Simulation summary

Within r²SCAN, Y₅Si₂O₁₂ (space group C2/m, no. 12) is found to have a ΔE_f of -3.52 eV/atom.
Fe₉Al₂Ga (space group C2/m, no. 12) (C2/m-ordered) was studied in r²SCAN, where its net magnetic moment μ equals 1.77 μ_B/atom.
SrSn₃Ti₄O₁₂ (space group Amm2, no. 38) (12 GPa) was studied in GGA-PBEsol (remark: doubtful), where its conduction-band effective mass equals 0.81 m_0.
Within LAK, LaIr₂AsSi (space group I4mm, no. 107) is found to have a density of states N(E) averaged over approximately E_F ± 0.2 eV of 0.348 states/eV per atom.
Within GGA-PBEsol, Y₈C₂BiP₃ (space group Amm2, no. 38) is found to have a softest optical mode frequency at q = 0 (negative if unstable) of -88.73 cm-1.
Within HSE06, Sn3PbTe4 (space group Pm-3m) (at 3 GPa) is found to have a calculated band-gap energy of 0.00 eV.
Within MACE-MPA-0 (machine-learned potential), MgCoIrSn (space group F4̄3m, no. 216) (ε_biax = -1.5% in the (110) plane) is found to have an energy relative to the unstrained structure of 5.988 meV/atom and a mean in-plane stress (negative in compression) of -4.334 GPa.
Ir₄SiGe (space group Pmn2₁, no. 31) was studied in r²SCAN, where its mass per unit volume equals 17.28 g/cc, its mean nearest-neighbor separation equals 2.458 Å, its length of lattice vector a equals 4.030 Å, its lattice parameter b equals 5.356 Å, its c equals 7.741 Å and its ⟨d⟩ from the Ir site to its 13 NNs equals 2.767 Å.
IrNi5 (space group P-62m) (at 4 GPa) was studied in v2-sregTM, where its density of states N(E) averaged over approximately E_F ± 0.2 eV equals 1.376 states/eV per atom, its degree of spin polarisation around E_F equals -59.59 % and its highest spin moment of any atom equals 0.749 μB.
Ga₂AlSbSe₃ (space group Cm, no. 8) was studied in LAK (remark: doubtful: it includes the strain energy of another functional's geometry), where its ΔE_f equals -0.61 eV/atom.
Within GGA-PBEsol, CrPt4AuP (space group P4/mmm) is found to have an average volume per atom of 15.1 Å3/atom.
Within PET-OMat-S (machine-learned potential), YRh₄Si₆ (space group I4̄2m, no. 121) is found to have an elastic stiffness constant C44 of 70.96 GPa, a Poisson's ratio (Voigt–Reuss–Hill average) of 0.389, a longitudinal wave speed c_L in a polycrystal of 5.694 km/s, an aggregate shear-wave velocity V_S of 2.425 km/s and a Debye temperature from elastic wave velocities of 321.5 K.
Within r2SCAN+D3(BJ), SiAs (space group R3m, no. 160) (keeping the SiP lattice) is found to have a mean nearest-neighbor separation of 2.316 Å and a ⟨d⟩ from the As site to its 3 NNs of 2.316 Å.
rock-salt YSe (space group Fm-3m) was studied in SevenNet-0 (machine-learned potential) (remark: without LO-TO splitting), where its highest-frequency Γ mode without LO–TO splitting equals 178 cm-1.
Within LDA, ZrAgAl (space group P-62m) is found to have a ΔE_f of -0.31 eV/atom.
CaSn2Se3 (space group P-3m1) was studied in HSE06, where its calculated band-gap energy equals 0.78 eV.
Within rVV10, C20H14N4 (space group P-1) (at 1.5 GPa) (remark: doubtful) is found to have a conduction-band effective mass of 1.70 m_0.
Within r²SCAN, Ba₃SrSi₂O₈ (space group Amm2, no. 38) is found to have a conduction-band effective mass of 0.54 m_0.
Within HSE06, Hg₂STe (space group Pmc2₁, no. 26) (keeping the Pb₂STe lattice) is found to have a calculated band-gap energy of 0.49 eV.
Nb₃MoRu₂ (space group P4/mmm, no. 123) was studied in GAM (remark: without LO-TO splitting), where its highest-frequency Γ mode without LO–TO splitting equals 261 cm-1.
Within r²SCAN, Hf₈W (space group I4/mmm, no. 139) is found to have an average volume per atom of 21.5 Å3/atom.
Within r2SCANh, CdGeI₄ (space group C2/m, no. 12) (8 GPa) is found to have a calculated band-gap energy of 2.20 eV.
Within HSE06, CuInGa₄Se₈ (space group P4̄2m, no. 111) is found to have a calculated band-gap energy of 1.37 eV.
PbBe₂ZnSe₄ (space group Pm, no. 6) was studied in r²SCAN, where its ΔE_f equals -0.62 eV/atom.
MgGa₂SiO₆ (space group R3, no. 146) was studied in SevenNet-0 (machine-learned potential), where its ΔE_f equals -2.26 eV/atom.
Within OFR2, SnB₂TiO₆ (space group R3̄, no. 148) (remark: doubtful: it includes the strain energy of another functional's geometry) is found to have a ΔE_f of -2.36 eV/atom.
Fe3Pd (space group Pmmn) was studied in HSEsol, where its average volume per atom equals 13.1 Å3/atom. Measurements on Fe3Pd (Pm-3m) find a volume of 13.91 Å³/atom (diffraction).
Within HSE06, In₅AgSeS₇ (space group R3m, no. 160) is found to have a mass per unit volume of 4.994 g/cc, a mean nearest-neighbor separation of 2.543 Å, a length of lattice vector a of 7.732 Å, a c of 18.98 Å and a mean distance between the In site and its first-shell neighbors of 2.632 Å.
Pt3Ag5 (space group Cmmm) was studied in HSE06 (remark: doubtful: it includes the strain energy of another functional's geometry), where its ΔE_f equals 0.00 eV/atom.
Within TASK, Zr₂Pt₂Se₅Te₃ (space group P3m1, no. 156) (ε_biax = -1.2% in the (0001) plane) is found to have a density of states N(E) averaged over approximately E_F ± 0.4 eV of 0.214 states/eV per atom.
Within r²SCAN, Li2MnSiSe4 (space group I-42m) is found to have a highest spin moment of any atom of 4.406 μB.
Sr₂BiTaO₆ (space group Fm3̄m, no. 225) was studied in GGA-PBEsol, where its average volume per atom equals 15.3 Å3/atom.